Calculated properties

W2MoPt in Pmmm | HSE06 | DOS near EF (about ±0.2 eV): 0.555 states/eV per atom | ⟨vF⟩: 5.967 10⁵ m/s
Cu2PdCoN in #123, -3% equibiaxial strain in (001) | PBEsol (remark: doubtful) | DOS near EF (about ±0.2 eV): 0.678 states/eV per atom | strain energy: 22.05 meV/atom
Sn2Pd in #225, uniaxial [001] strain of +1.5% | r²SCAN | density: 8.369 g/cm³ | mean NN distance: 2.809 Å | shortest Sn–neighbor distance in the first coordination shell: 2.809 Å | longest center-to-vertex distance in the Sn coordination polyhedron: 2.809 Å | average Poisson strain: -0.557 %
Pt6TiMg in #123 | HSE06 | C33: 334.0 GPa | C44: 124.3 GPa | Poisson's ratio from the Hill-averaged bulk and shear moduli: 0.307 | polycrystalline longitudinal sound velocity: 4.633 km/s | vt (polycrystal): 2.443 km/s | Debye temperature from elastic wave velocities: 330.2 K
ZrTiGe in #139 | PBEsol | cell volume per atom: 18 Å^3/atom
KTe in Pbam, -1.6% biaxial strain in the (001) plane | r²SCAN | longest center-to-vertex distance in the Te coordination polyhedron: 2.854 Å | (001) out-of-plane strain: 0.728 %
Al3P2As in I-4m2, +2% biaxial strain in the (001) plane | HSE06 | calculated energy band gap: 2.0 eV
ZnInTlSiTe4 in #23, uniaxial [100] strain of +1.5% | HISS | calculated Eg^dir: 0.719 eV | strain energy: 1.264 meV/atom | applied uniaxial stress (σ > 0 for tension): 0.876 GPa
zinc-blende Sn0.5Ge0.5, +1.5% equibiaxial strain in (001) | LDA | DOS near EF (about ±0.2 eV): 0.054 states/eV per atom | strain energy: 3.047 meV/atom | mean in-plane normal stress in the tension-positive convention: 1.232 GPa
SnAlO3 in #162 | PET-MAD-S 1.6 (machine-learned potential) | VRH shear modulus G: 47.29 GPa | modulus of elasticity (Hill average): 124.5 GPa | C11: 243.1 GPa | C12: 73.85 GPa | C13: 63.15 GPa | C33: 154.9 GPa
Ge2N2O in #36, uniaxial [010] strain of +2% | r²SCAN | longest center-to-vertex distance in the N coordination polyhedron: 1.838 Å | average Poisson strain: -0.329 %
theta-MnN, uniaxial [110] strain of +1.5% | r²SCAN | DOS near EF (about ±0.4 eV): 0.299 states/eV per atom | highest zone-center phonon frequency of the computed cell: 559.8 cm-1 | highest spin magnetic moment among all atomic sites: 3.458 μB | strain energy: 1.299 meV/atom | applied uniaxial stress (σ > 0 for tension): 3.092 GPa [experiment: unstrained MnN (theta-MnN, tetragonally distorted NaCl type, I4/mmm): ordered moment = 3.3 μB (for Mn, 300 K, neutron powder diffraction)]
CdBeGeS3O in #1, +1% equibiaxial strain in (010) | PBEsol (remark: without LO-TO splitting) | highest phonon wavenumber at q = 0 (without LO–TO splitting): 782 cm-1
Ga2NiV in #123 | r2SCAN-L | ΔHf: -0.3 eV atom⁻¹
GaFeCo2 in #123, at the lattice parameters of Co2FeAl | r²SCAN (remark: without LO-TO splitting) | highest phonon wavenumber at q = 0 (without LO–TO splitting): 303 cm-1
La2Sr2O2S3 in #12 | PBEsol | calculated energy band gap: 2.2 eV
AgCu in #164 | PBEsol+SOC (remark: doubtful: it includes the strain energy of another functional's geometry) | ΔHf: 0.1 eV atom⁻¹
NaGaIn2Br6 in R-3 | PBEsol | cell volume per atom: 30 Å^3/atom
InCu2Ba2 in #71, at the lattice parameters of Ba2Ag2In | PBEsol | DOS near EF (about ±0.2 eV): 0.702 states/eV per atom | Drude ħω_p (rms average over x, y and z): 3.588 eV | direction-averaged ρλ: 18.41 10⁻¹⁶ Ω m²
GaAl3PAs3 in Cm, -1.5% biaxial strain in the (010) plane, other dimensions held | PBEsol (remark: without LO-TO splitting) | highest phonon wavenumber at q = 0 (without LO–TO splitting): 431 cm-1
IrPd2Al4 in Cmmm | PBEsol | DOS near EF (about ±0.2 eV): 0.291 states/eV per atom | VRH shear modulus G: 75.00 GPa | modulus of elasticity (Hill average): 195.1 GPa | Poisson's ratio from the Hill-averaged bulk and shear moduli: 0.300 | polycrystalline longitudinal sound velocity: 5.715 km/s | vt (polycrystal): 3.052 km/s
C15 Co2Nb in #227, +2% equibiaxial strain in (001) | PBEsol | calculated energy band gap: 0.0 eV [experiment: unstrained Co2Nb (MgCu2 type, Fd-3m): band gap = 0 eV (a metal, no gap)]
MoNiGe in P-6m2 | LDA (VWN) | DOS near EF (about ±0.2 eV): 1.088 states/eV per atom | ⟨vF⟩: 2.430 10⁵ m/s
InMn2Hf3 in #65, at the lattice parameters of Hf3Ti2In | HSE06 | DOS near EF (about ±0.2 eV): 0.574 states/eV per atom | spin polarization P close to the Fermi level: -16.00 % | highest spin magnetic moment among all atomic sites: 4.346 μB
Pt8Sc in #139 | r²SCAN | density: 19.13 g/cm³ | mean NN distance: 2.774 Å | a-axis lattice constant: 8.394 Å | unit cell dimension c: 3.956 Å | average of the 12 shortest interatomic distances from the Sc site: 2.781 Å
KInO2 in P63/mmc | r²SCAN | ΔHf: -1.8 eV atom⁻¹
MoTa5Ti2 in #139 | PET-OMAD-S (machine-learned potential) | C44: 29.23 GPa | Poisson's ratio from the Hill-averaged bulk and shear moduli: 0.421 | polycrystalline longitudinal sound velocity: 3.846 km/s | vt (polycrystal): 1.418 km/s | Debye temperature from elastic wave velocities: 186.8 K
InRb2CsBr4 in #10 | r²SCAN | relative permittivity εr (electronic contribution, averaged over directions): 2.900 | directionally averaged long-wavelength refractive index: 1.703
Al2Cu2SeTe3 in #5 | PBEsol | Debye temperature from elastic wave velocities: 254.1 K
ScInNa2SeS3 in #6 | MACE-MPA-0 (machine-learned potential) | ΔHf: -1.3 eV atom⁻¹
CdSiP2 in #122, uniaxial [100] strain of +1.5% | BLYP (remark: without LO-TO splitting) | highest phonon wavenumber at q = 0 (without LO–TO splitting): 430 cm-1
HgCd2SeTe2 in #8 | PBEsol | ΔHf: -0.3 eV atom⁻¹